DFT results

WC predicts that diiron silicide in P-3m1 has a density of states within about 0.2 eV of the Fermi level of 0.560 states/eV per atom, a spin polarisation near the Fermi level of 58.60 % and a largest spin moment on one atom of 2.518 μB.
LDA gives TiMoNiRu5 in Pmm2 a density of states within about 0.2 eV of the Fermi level of 0.851 states/eV per atom.
PBEsol gives In2Ga5N7 in R3m (remark: doubtful: the gap is so narrow that the bands may be inverted) a hole mass (harmonic mean over directions) of 0.258 m_e.
r2SCAN gives Hf2RuAl3 in P63/mmc a formation energy of -0.65 eV/atom.
MACE-MPA-0 (machine-learned potential) predicts that Pb2ZrO6 in P-3m1 has a bulk modulus of 86 GPa.
r2SCAN gives Pb4GaTaO8 in Cmmm (in the unit cell of Ba4GaTaO8) a mean electron effective mass of 0.45 m_e.
PBEsol predicts that La4PtO8 in Cmmm (at a pressure of 3 GPa) has a mean electron effective mass of 0.57 m_e.
PET-OMat-S (machine-learned potential) predicts that MnPd3Co3Pt in P4mm has a lowest optical phonon at the zone centre (negative if imaginary) of 93.84 cm⁻¹.
LDA gives CuZr in Pm-3m (remark: doubtful: it includes the strain energy of another functional's geometry) an energy relative to the Cm structure of 28.88 meV/atom.
SCAN+rVV10 predicts that ZnHgAs2P2 in C2 (C2-type order, 83% pairs of dissimilar atoms) has a computed band gap of 0.00 eV.
PBEsol gives Sr2AgAuO4 in C2/m a computed smallest direct gap of 1.566 eV.
WC gives AgCuAl2S4 in I-42m a computed band gap of 1.26 eV.
WC predicts that LaZnGe in P63/mmc has a formation energy of -0.73 eV/atom.
GW (G0W0 from HSE06) predicts that MgZn3Te4 in P-43m has a computed band gap of 2.78 eV. As measured, MgZn3Te4 (alloy, F-43m) has a band gap of 2.4 eV (UV-vis-NIR transmittance).
HSE06 gives Cu2CoI4 in Fmm2 an onset of strong absorption (10 per μm) of 2.693 eV, a reflectance at 589 nm of 17.84 %, a refractive index at 589 nm of 2.463, an extinction coefficient at 589 nm of 0.000, a refractive index at 193 nm of 2.526 and an extinction coefficient at 193 nm of 0.767.
r2SCAN gives Fe3IrSi4 in R3 a formation energy of -0.36 eV/atom.
vdW-DF-cx+U predicts that BaCoSeSO8 in Cm (120° spin spiral) has a computed band gap of 3.17 eV.
B3LYP gives BTO in P21/m a computed band gap of 5.62 eV. Experimentally, BaTiO3 (P4mm) has a band gap of 3.3 eV (n-type).
PBEsol predicts that UPdSb in P63/mmc (remark: doubtful: this method may have relaxed the cell to another structure than the given one) has a lattice constant a of 4.938 Å, a lattice constant c of 5.651 Å, a density of 12.97 g/cm³ and a mean distance to the nearest neighbour of 2.825 Å.
PBEsol predicts that delafossite cuprous aluminate in R-3m (under uniaxial strain of -1% in the [0001] direction) has a volume of 10.0 Å³/atom. Experiment gives unstrained CuAlO2 (R-3m) a volume of 10.04 Å³/atom (diffraction).
PBEsol predicts that In3Al2B2N7 in I4mm has a density of states within about 0.4 eV of the Fermi level of 0.134 states/eV per atom.
MACE-MPA-0 (machine-learned potential) gives Fe2Ni9Sn in P4/mmm a volume of 11.7 Å³/atom.
rev-vdW-DF2 gives arsenic(III) oxide in R3m (under uniaxial strain of -3% in the [1-100] direction) (remark: doubtful: it relaxed to a cell whose proportions differ from the given one's by over 8%) a volume of 17.8 Å³/atom. Measurements on unstrained As2O3 (P21/c) find a volume of 15.41 Å³/atom (diffraction).
r2SCAN gives ZnHfO3 in R-3 (at 6 GPa) a mean electron effective mass of 0.42 m_e.
r2SCAN gives MoFeGa in Imm2 (120° spin spiral) (remark: doubtful: it relaxed to a cell whose proportions differ from the given one's by over 8%) a net magnetic moment of 0.00 μB/atom.
r2SCAN gives WCu8 in I4/mmm a formation energy of 0.21 eV/atom.
r2SCAN gives Ti5Te4 in I4/m (under uniaxial strain of -3% in the [110] direction, other dimensions fixed) a computed band gap of 0.00 eV.
PBEsol predicts that scandium oxyfluoride in R-3m has a shear modulus (Hill average) of 64.96 GPa, a Young's modulus (Hill average) of 171.2 GPa, an elastic constant C11 of 266.2 GPa, an elastic constant C12 of 116.4 GPa and an elastic constant C13 of 124.2 GPa.
HSE06 predicts that B1 lanthanum nitride (at a pressure of 6 GPa) (remark: doubtful: the result may have an error that comes from the set-up or the analysis) has a computed band gap of 0.56 eV.
r2SCAN gives Hg5ZnS4Te2 in P3m1 (remark: without LO-TO splitting) a highest zone-center phonon frequency of 308 cm-1.
r2SCAN gives Mn6Ga2Al in C2/m a net magnetic moment of 2.38 μB/atom.
MACE-MPA-0 (machine-learned potential) gives Ge2SnO4 in C2/m a lowest optical phonon at the zone centre (negative if imaginary) of 86.56 cm⁻¹.